Calculated properties

HSE06 hybrid DFT gives hexagonal sodium cadmium antimonide (NaCdSb) [P6$_3$/mmc, #194] a D$_{calc}$ of 4.937 g/cm^3, a mean nearest-neighbor separation of 3.019 Å, a lattice parameter a of 4.796 Å, a c-axis lattice parameter of 8.682 Å and an avg. NN distance at the Na site (12 neighbors) of 3.519 Å.
PET-OMat-S (machine-learned potential) gives PtAl7 [Fm-3m] a Voigt–Reuss–Hill shear modulus of 33.03 GPa, a polycrystalline Young's modulus (Hill) of 87.52 GPa, an elastic stiffness coefficient c$_{11}$ of 153.7 GPa, an elastic stiffness coefficient c$_{12}$ of 48.05 GPa, an elastic stiffness coefficient c$_{44}$ of 23.89 GPa and a Poisson's ratio (Voigt–Reuss–Hill average) of 0.325.
PET-OMat-S (machine-learned potential) predicts that Fe5Ge [P-3m1] (remark: without LO-TO splitting) has a highest phonon wavenumber at q = 0 (without LO–TO splitting) of 280 cm^-1.
DFT (PBEsol) gives monoclinic gallium copper oxide (GaCuO$_2$) [C2/m, #12] (remark: doubtful: it relaxed to a cell whose proportions differ from the given one's by over 8%) a frequency of the highest optical mode at Γ in the computed cell of 704.6 cm^-1.
DFT (PBEsol) gives antifluorite lithium oxide (-4.5% (110) biaxial strain) a volume of 7.5 Å³ per atom. Experimentally, unstrained Li2O (Fm-3m) has a volume of 8.23 Å³/atom (diffraction).
DFT (PBEsol) predicts that monoclinic In$_2$SiGeO$_7$ [P2$_1$, #4] has an enthalpy of formation of -1.99 eV atom⁻¹.
GAM gives monoclinic Cr-Mo-Rh-Pt compound Cr$_2$MoRh$_6$Pt$_3$ [C2/m, #12] a near-Fermi-level density of states (DOS, window half-width ≈ 0.4 eV) of 1.180 states/eV per atom, a spin polarisation in the vicinity of the Fermi level of 33.93 % and a maximum site-projected spin moment of 2.981 μ_B.
HSEsol predicts that HfPd2P2 [P-3m1] has a computed E$_{gap}$ of 0.00 eV.
r2SCAN meta-GGA gives rhombohedral CaBiSbTiO$_6$ [R3, #146] (remark: doubtful) a CBM effective mass of 2.22 m0.
PET-OMat-S (machine-learned potential) gives tetragonal Ca$_4$BiTe$_2$Br [I4/mmm, #139] a Voigt–Reuss–Hill shear modulus of 19.96 GPa, a polycrystalline Young's modulus (Hill) of 49.47 GPa, an elastic stiffness coefficient c$_{11}$ of 76.10 GPa, an elastic stiffness coefficient c$_{12}$ of 13.01 GPa, an elastic stiffness coefficient c$_{13}$ of 13.52 GPa and an elastic stiffness coefficient c$_{33}$ of 55.05 GPa.
r2SCAN meta-GGA predicts that orthorhombic In$_4$NP$_2$As [Amm2, #38] has a computed E$_{gap}$ of 0.00 eV.
r2SCAN meta-GGA predicts that orthorhombic titanium molybdenum tantalum silicide (TiMo$_2$TaSi$_4$) [Pmm2, #25] (uniaxial [010] strain of -3%) has a wavenumber of the lowest-lying optical phonon at the Brillouin zone centre (negative if imaginary) of -37.74 cm^-1.